Simulation summary

Crystal	Space group	System	measured	Functional	Remark	Result
monoclinic MgZnGa4O8	C2/m	neutral oxygen vacancy defect (Vac_O) (next to 3 Ga and 1 Mg), 28-atom supercell	undoped Zn0.5Mg0.5Ga2O4 (alloy, spinel, Fd-3m): optical gap = 4.75 eV (single crystal, pseudo-direct, optical absorption)	DD-RSH-CAM	-	calculated largest gap near EF 3.206 eV; calculated HOMO-LUMO gap 3.206 eV
orthorhombic CuGeO3	-	zinc dopant on a copper site (Zn_Cu), site fraction 1/6	undoped CuGeO3 (orthorhombic chain germanate, Pmma): band gap = 3.5 eV (optical absorption)	HSE06 hybrid DFT	not the ground state	calculated largest gap near EF 3.251 eV; calculated HOMO-LUMO gap 3.251 eV; total magnetic moment per cell 5 μ_B; maximum local spin moment 0.776 μ_B
SnGe7Se7Te	Pmm2	-	-	HISS	-	calculated largest gap near EF 0.357 eV; calculated HOMO-LUMO gap 0.357 eV
M-type GdTaO4	C2/c	lanthanum dopant on a gadolinium site (La_Gd), site fraction 1/4	-	HISS	-	calculated largest gap near EF 6.388 eV; calculated HOMO-LUMO gap 6.388 eV; total magnetic moment per cell 21 μ_B; maximum local spin moment 6.938 μ_B
monoclinic MgCd2SeTe2	Cm	neutral selenium vacancy defect (Vac_Se) (next to 2 Cd and 2 Mg), 36-atom supercell	-	DFT (PBEsol)	-	calculated largest gap near EF 1.188 eV; calculated HOMO-LUMO gap 1.188 eV
orthorhombic Rb2PdN2O4Cl2	Cmce	-	-	DD-PBE0	doubtful: the step to a band edge, which was taken from another method's bands, may not hold here	calculated largest gap near EF 5.272 eV; calculated HOMO-LUMO gap 5.272 eV
AlSb	-	-	band gap = 1.58 eV (sphalerite, 300 K, indirect)	DD-RSH-CAM	-	calculated largest gap near EF 1.804 eV; calculated HOMO-LUMO gap 1.804 eV
tetragonal Ga2AlN3	P-4m2	neutral nitrogen vacancy defect (Vac_N) (site 1 of 3), 48-atom supercell	Ga2AlN3 (alloy, P63mc): band gap = 4.09 eV (film, photoluminescence peak)	DFT (PBEsol)	doubtful: the moment doesn't fit the electron count, so bands are partly filled on this k-mesh	calculated largest gap near EF 1.804 eV; calculated HOMO-LUMO gap 0.000 eV
MgZn3S3Te	Pm	-	-	HSE06 hybrid DFT	-	calculated largest gap near EF 2.166 eV; calculated HOMO-LUMO gap 2.166 eV
trigonal Zr2Sn4S5ClSe6	P3m1	middle dopant pair	-	HSE06+D3(BJ)	-	calculated largest gap near EF 0.776 eV; calculated HOMO-LUMO gap 0.000 eV
GaS	R-3m	-	GaS (3-layer polytype, R-3m): band gap = 2.55 eV (film, room-temperature photoluminescence)	GW (G₀W₀@r²SCAN)	-	calculated largest gap near EF 2.752 eV; calculated HOMO-LUMO gap 2.752 eV
NaFeSO4F	P-1	Se substituting for O (site 4 of 4), 1 in 16	-	HISS	-	calculated largest gap near EF 5.131 eV; calculated HOMO-LUMO gap 5.131 eV; total magnetic moment per cell 0.000 μ_B; maximum local spin moment 3.572 μ_B
cinnabar (HgS)	P3221	Ir substituting for Hg, 1 in 12	undoped HgS (P3121): band gap = 2.1 eV (red form)	DFT (PBEsol)	-	calculated largest gap near EF 0.296 eV; calculated HOMO-LUMO gap 0.296 eV
trigonal GaAl2N3	P31m	neutral nitrogen vacancy defect (Vac_N) (next to 4 Al), 36-atom supercell	GaAl2N3 (alloy, P63mc): band gap = 4.87 eV (film, optical transmittance and reflectance)	HSE06 hybrid DFT	-	calculated largest gap near EF 3.704 eV; calculated HOMO-LUMO gap 0.000 eV
monoclinic RbAuCl4	C2/c	bromine dopant on a chlorine site (Br_Cl) (4-fold site), site fraction 1/24	undoped RbAuCl4 (layered ABX4 type, monoclinic, C2/c): optical gap = 2.37 eV (powder absorption spectroscopy)	M08-SO	-	calculated largest gap near EF 5.947 eV; calculated HOMO-LUMO gap 5.947 eV
CdZn2Te3	C2221	Hg substituting for Zn (site 2 of 2), 1 in 8	-	r²SCAN0	-	calculated largest gap near EF 2.649 eV; calculated HOMO-LUMO gap 2.649 eV
AgNCO	Cmcm	Ge substituting for O, 1 in 8	undoped AgNCO (Cmcm): optical gap = 4.0 eV (optical)	DD-RSH-CAM	-	calculated largest gap near EF 2.329 eV; calculated HOMO-LUMO gap 2.329 eV
BaSrGeSe4	P21/m	Pb substituting for Ge, 1 in 4	-	DD-RSH-CAM	-	calculated largest gap near EF 2.350 eV; calculated HOMO-LUMO gap 2.350 eV
Cd4Se3Te	P-4m2	-	-	r²SCANh	-	calculated largest gap near EF 1.410 eV; calculated HOMO-LUMO gap 1.410 eV
K4Ta3BiO12	Im-3m	Ti substituting for Ta, 1 in 6	-	HSE06 hybrid DFT	doubtful: the moment doesn't fit the electron count, so bands are partly filled on this k-mesh	calculated largest gap near EF 1.934 eV; calculated HOMO-LUMO gap 0.000 eV; total magnetic moment per cell 0.500 μ_B; maximum local spin moment 0.066 μ_B
P2WO8	-	silicon dopant on a phosphorus site (Si_P) in a sheet, site fraction 1/6	-	HSE06 hybrid DFT	doubtful: differences from other cells or methods may come from unequal k-meshes, smearings or other settings	calculated largest gap near EF 1.908 eV; calculated HOMO-LUMO gap 1.908 eV; maximum local spin moment 0.718 μ_B
cubic AgBC4N4	P-43m	gallium dopant on a nitrogen site (Ga_N), site fraction 1/16	-	r²SCAN+D3(BJ)	-	calculated largest gap near EF 2.177 eV; calculated HOMO-LUMO gap 2.177 eV
CsK3Au2Sb2	Pm	neutral K vacancy (site 2 of 3), 32-atom cell	-	HSE06 hybrid DFT	-	calculated largest gap near EF 1.093 eV; calculated HOMO-LUMO gap 0.074 eV; total magnetic moment per cell 1 μ_B; maximum local spin moment 0.111 μ_B
rhombohedral YCd2BiO6	R3	neutral oxygen self-interstitial (O_i), 30-atom supercell	-	vdW-DF2	-	calculated largest gap near EF 1.494 eV; calculated HOMO-LUMO gap 0.643 eV